Simulation summary

With DFT-r2SCAN, we obtain for monoclinic La5O2NS4 [#12] a volume of 22.2 Å³/atom.
When Nb2Ca2O7 (P21) is measured, the volume is 12.75 Å³/atom (diffraction). Calculations on layered perovskite Nb2Ca2O7 [#4] with DFT-r2SCAN yield a volume of 12.7 Å³/atom.
With DFT-r2SCAN, we obtain for a statistically disordered mixed crystal of Ca3Ge0.762Pb0.238O [#221] a volume of 21.2 Å³/atom.
In experiments on CaSiO3 (P21/c), the volume is 13.24 Å³/atom (diffraction). Calculations on parawollastonite (CaSiO3) [P21/c] with DFT-r2SCAN yield a volume of 13.2 Å³/atom.
With DFT-r2SCAN, we obtain for a statistically disordered mixed crystal of Ca2RuSbO7 [#227] a volume of 12.3 Å³/atom.
Calculations on a random alloy of Ir0.254Cu0.746 [Fm-3m] with DFT-r2SCAN yield a volume of 12.3 Å³/atom.
With r²SCAN+rVV10, we obtain for RhSeI [P21/m] a volume of 25.7 Å³/atom.
Calculations on rhombohedral GaIrCa2 [#160] with r²SCAN+rVV10 yield a volume of 28.1 Å³/atom.
As measured, V3CaO7 (Pnma) has a volume of 12.98 Å³/atom (137 K, diffraction). Calculations on cavoite (V3CaO7) with r²SCAN+U yield a volume of 13.0 Å³/atom.
Calculations on monoclinic PdIrSr6 [#12] with r²SCAN+rVV10 yield a volume of 41.7 Å³/atom.
With r²SCAN+U, we obtain for a random alloy of Ni1.5Fe0.5GeO4 [Fd-3m] a volume of 10.2 Å³/atom.
Calculations on tetragonal Sn2Au2La [#129] with DFT-r2SCAN yield a volume of 24.5 Å³/atom.
In experiments on Ti5Te4 (I4/m), the volume is 21.65 Å³/atom (diffraction). Calculations on tetragonal Ti5Te4 [#87] with DFT-r2SCAN yield a volume of 23.2 Å³/atom.
Calculations on orthorhombic FeBi3O6 [#36] with r²SCAN+U yield a volume of 15.4 Å³/atom.
Calculations on a statistically disordered mixed crystal of YGe1−xSix (x = 0.5) [#63] with DFT-r2SCAN yield a volume of 22.2 Å³/atom.
With r²SCAN+rVV10, we obtain for a random alloy of Hf0.629Zr0.371S2 [P-3m1] a volume of 22.5 Å³/atom.
Calculations on a statistically disordered mixed crystal of NbxSc1−xB2 (x = 0.75) [#191] with DFT-r2SCAN yield a volume of 9.3 Å³/atom.
With DFT-r2SCAN, we obtain for a random alloy of Bi2O2.833S0.167 [P21/c] a volume of 17.6 Å³/atom.
With r²SCAN+rVV10, we obtain for a random alloy of ZrTe0.481S1.519 [P-3m1] a volume of 25.6 Å³/atom.
When FePO4 (P3121) is measured, the volume is 13.66 Å³/atom (293 K, diffraction). Calculations on CrVO4-type FePO4 with r²SCAN+U yield a volume of 10.8 Å³/atom.
With r²SCAN+rVV10, we obtain for monoclinic SiTe [#5] a volume of 30.8 Å³/atom.
Calculations on orthorhombic CoWP [#62] with DFT-r2SCAN yield a volume of 11.9 Å³/atom.
Calculations on orthorhombic Pt5Co [#65] with DFT-r2SCAN yield a volume of 14.8 Å³/atom.
Calculations on a statistically disordered mixed crystal of ZrxTe1−xSe2 (x = 0.926) [#164] with r²SCAN+rVV10 yield a volume of 25.8 Å³/atom.